Computed values

Formula	Symmetry	Theory	Mean atomic volume [Å³/atom]	lab value
cubic YScIrNi	F-43m, No. 216	DFT-r2SCAN	17.9	-
Cd6S5Se	Cm	PET-OMAD-S (machine-learned potential)	25.3	-
hexagonal Y2ZrIr3	P6_3/mmc, No. 194	DFT-PBEsol	18.9	-
cubic Ca6SnSiNF	F-43m, No. 216	r2SCAN+SOC	22.5	-
scheelite strontium tungsten oxide	-	PET-OMat-S (machine-learned potential)	15.3	-
monoclinic Ba6Ni2S3O5	C2, No. 5	PET-OMat-S (machine-learned potential)	24.1	-
orthorhombic ordered Mg0.4Cd0.6S0.2Te0.8	Imm2, No. 44	PET-MAD-S 1.6 (machine-learned potential)	32.2	-
tetragonal NbVO5	P4/nmm, No. 129	DFT-PBEsol	13.3	-
orthorhombic Ta3O7F	Cmmm, No. 65	r2SCAN+D3(BJ)	12.0	-
Nb2VAu2	I4/mmm	mBEEF	16.4	-
triclinic Bi4Sb2Se4S2Te3	P-1, No. 2	PET-OMat-S+D3(BJ) (machine-learned potential)	28.8	-
trigonal RbNiInCl6	P312, No. 149	DFT-PBEsol	28.4	-
triclinic Sc2CuS2Te2O14	P-1, No. 2	SevenNet-l3i5 (machine-learned potential)	13.7	-
SrNbNO2	I4cm	TPSSh	13.4	-
orthorhombic Ca2CdO3	Immm, No. 71	r2SCAN+D3(BJ)	13.3	-
MgI2	P3m1	r2SCAN+D3(BJ)+SOC	34.5	MgI2 (P-3m1): volume = 34.18 Å³/atom (150 K, diffraction)